Calculated properties

Compound; Symmetry; Case; Theory; Result; measured
rhombohedral In3ScO6; R-3; R-3 chemical order, 12% hetero-pairs; SevenNet-0 (machine-learned potential); volume 13.0 Å³/atom; -
Ta2Ru2IrCo3; C2/m; -1.5% biaxial strain in the (001) plane; PBE; computed band gap 0.00 eV; -
wurtzite zinc monoselenide; P63mc; -; PBE+D3(BJ); volume 22.6 Å³/atom; volume = 22.39 Å³/atom (diffraction)
antimony(III) iodide (SbI3); -; sheet, in-plane strain: +1.6%, biaxial; r2SCAN; lowest optical phonon at the zone centre (negative if imaginary) 13.48 cm⁻¹; -